DFT results

Crystal  Symmetry  System  Functional  Computed band gap E_g [eV]  measured
rhombohedral BeCd2ZnTe4  R3m, rhombohedral  -  HSE06  1.9  -
trigonal SnGeHfO6  P312, trigonal  -  optB88-vdW  1.5  -
monoclinic ordered PtSi0.75Ge0.25  Pm, monoclinic  -1% strain applied along the [001] axis  vdW-DF-cx  0.0  -
monoclinic Mg2Cd2ZnS5  Cm, monoclinic  -  HSE06  3.1  -
tetragonal Rh6ZnAgGa4  I4/mmm, tetragonal  -  HSE06  0.0  -
MgCdS2  C2/m  -  HSE06  2.3  -
CaAlAsO  P63mc  -  MS-PBEl  2.5  -
cubic Ca3ZnO  Pm-3m, cubic  -  AM05  0.0  -
tetragonal InAl2P3  I-4m2, tetragonal  +1% strain applied along the [001] axis  GLLB-SC  2.7  -
cubic Rb2SiH6  Fm-3m, cubic  keeping the Cs2SiH6 lattice  B3LYP  3.5  -
MgZrRuRh  P4mm  -  PBEsol  0.0  -
rhombohedral ordered Cd0.8Hg0.2Se  R3m, rhombohedral  at 2 gigapascals  HSE06  1.0  -
hexagonal BaF2 (barium difluoride)  P-62m, hexagonal  -  DD-RSH-CAM+SOC  11.8  BaF2 (cubic fluorite, Fm-3m): band gap = 11.0 eV
tetragonal AgCuGa2Se4  I-42m, tetragonal  keeping the AgCuAl2Se4 lattice  GW (G0W0@HSE06)  1.0  -
rhombohedral LaCaPtAl  R3m, rhombohedral  -  HSE06  0.0  -
rhombohedral InGa2AlSb4  R3m, rhombohedral  -  HSE06  0.4  -
cubic AgIn2  Fm-3m, cubic  keeping the CuIn2 lattice  LAK  0.0  unstrained AgIn2 (C16, I4/mcm): band gap = 0 eV (a metal, no gap)
Ba2CaMoO6  C2/m  -  HISS  4.3  -
rhombohedral Ti2InB6  R-3m, rhombohedral  -  vdW-DF-cx  0.0  -
NiAuIn2  P-3m1  -  LDA  0.0  -
tetragonal HfAg2  P4/nmm, tetragonal  -  rev-vdW-DF2  0.0  -
LiNaAl2S4  I-4  -  HSE06  4.8  -
triclinic Hg2InAlI4  P1, triclinic  -  LDA  1.3  -
HgCdC4N4S4  I-4  -3% uniaxial strain along [100]  HSE06  3.6  unstrained HgCdC4N4S4 (I-4): band gap = 3.27 eV